DFT results

L12 Mn3Ir / BEEF-vdW / heat of formation -0.23 eV/atom
brannerite-type magnesium metavanadate / RPBE (remark: it relaxed far from the starting structure) / heat of formation -2.38 eV/atom [experiment: formation enthalpy -2208.3 kJ/mol (298 K)]
haydeeite (Cu3Mg(OH)6Cl2) / r2SCAN0 / calculated E_gap 5.47 eV
Cs2CdGe3Se8 (space group P212121, orthorhombic), structure from r2SCAN with the rVV10 vdW correction / B3LYP (remark: it relaxed far from the starting structure) / calculated minimum vertical gap between the valence and conduction bands 2.73 eV [experiment: band gap 2.49 eV (orthorhombic)]
EuIr2Si2 (space group I4/mmm, tetragonal) / optB88-vdW / spin magnetic moment μS on the europium atom 6.63 μ_B
wakefieldite (cerium vanadate) / HSEsol, Reuss's bound, as under hydrostatic pressure / bulk modulus B0 122 GPa [experiment: bulk modulus 125 GPa (zircon, powder, 300 K, high-pressure synchrotron XRD)]
tetragonal lanthanum oxychloride / MS2 / heat of formation -3.32 eV/atom [experiment: formation enthalpy -243.8 kcal/mol (298 K)]
Rb5Li6B11O22 (space group C2, monoclinic), using the r²SCAN-relaxed structure / QSGW / calculated minimum vertical gap between the valence and conduction bands 9.67 eV